PET-MAD-S 1.6 (machine-learned potential) gives ZnGeSb2 (R3m) an average volume per atom of 28.8 Å3/atom.
DFT-PBE gives Cu3Au-type CdPt3 an average volume per atom of 16.5 Å3/atom.
DFT (LDA) gives B2 AuMg an average volume per atom of 16.6 Å3/atom. As measured, it has a volume of 17.48 Å³/atom (diffraction).
PET-OMat-S (machine-learned potential) gives nickel oxide (NiO) (Fm-3m) (remark: not the ground state) an average volume per atom of 9.4 Å3/atom. Measurements on it find a volume of 9.11 Å³/atom (diffraction).
DFT-PBEsol gives CuCd4Sb3 (P-6m2) (at 1 GPa) an average volume per atom of 23.7 Å3/atom.
GFN1-xTB (tight binding) predicts that bcc titanium has an average volume per atom of 17.7 Å3/atom. In experiments on Ti (Im-3m), the volume is 17.68 Å³/atom (298 K, diffraction).
DFT-r2SCAN gives C49 titanium digermanide an average volume per atom of 16.1 Å3/atom. In the lab, TiGe2 (Fddd) shows a volume of 15.97 Å³/atom (diffraction).
GFN1-xTB (tight binding) gives Si2GeN4 (P21/m) (uniaxial [010] strain of -1%) an average volume per atom of 11.8 Å3/atom.